crystal & space group & system & theory & result & lab value \\
\hline
YOsIr & Amm2 & - & r2SCAN & average volume per atom 17.9 Å3/atom & - \\
Cs$_3$BaSrBiO$_6$ & C2 & - & r2SCAN & compression modulus 60 GPa & - \\
Hf3N4 & Imma & - & PBEsol & average volume per atom 13.1 Å3/atom & Hf3N4 (I-43d): volume 10.75 Å³/atom (diffraction) \\
Ca$_3$MgTe$_4$ & I4/mmm & - & r2SCAN+rVV10 & ρ$_{calc}$ 4.44 g/cm^3; cohesive energy (E$_{coh}$) 3.97 eV per atom & - \\
Ge$_2$TeI$_2$ & R-3m & - & G0W0 with spin-orbit coupling & calculated energy band gap 1.45 eV & - \\
Cu$_2$AlTe$_3$ & Cmc2$_1$ & - & PBEsol & average volume per atom 25.9 Å3/atom & - \\
TiW$_5$Ge$_2$ & Pmma & - & r2SCAN & formation energy -0.03 eV per atom & - \\
AgAu$_2$NbTe$_4$ & P-42m & hydrogen at an interstitial site (H$_{i}$) & r2SCAN+rVV10, against HSE06's band edges & donor depth below E$_c$ 1.10 eV; defect acceptor level above the valence band edge 0.37 eV; energy separation between the deepest defect level and the nearest band edge 0.37 eV; formation energy of interstitial H⁺ with the Fermi level at the valence band maximum 1.49 eV & - \\
Rh$_2$ZnTe & Fm-3m & - & HSE06 & calculated energy band gap 0.00 eV & - \\
GaNbWO$_6$ & Cc & - & r2SCAN+U & total magnetic moment per atom 0.00 μB per atom & - \\
MgF2 & Fd-3m & - & r2SCAN+rVV10 & total magnetic moment per atom 0.00 μB per atom & - \\
CaAl$_3$ & Cmcm & - & r2SCAN & ρ$_{calc}$ 2.40 g/cm^3; energy relative to competing phases 75 meV per atom; cohesive energy (E$_{coh}$) 3.41 eV per atom; DOS(E$_F$) 0.48 per eV per atom & - \\
CdHfO$_3$ (cadmium hafnate) & R-3 & - & HSE06 & formation energy -2.59 eV per atom & - \\
Sc3Cu2ZnN & Fd-3m & - & PBEsol & shear modulus of elasticity 65 GPa; Young's modulus 166 GPa & - \\
(H3O)4(N2O5)(NO3)4 & C2 & - & HSE06 & calculated direct band gap 5.25 eV & - \\
Ce$_3$ON$_3$ & I-43m & - & r2SCAN & ρ$_{calc}$ 6.06 g/cm^3; energy relative to competing phases 167 meV per atom; cohesive energy (E$_{coh}$) 6.09 eV per atom; DOS(E$_F$) 0.92 per eV per atom & - \\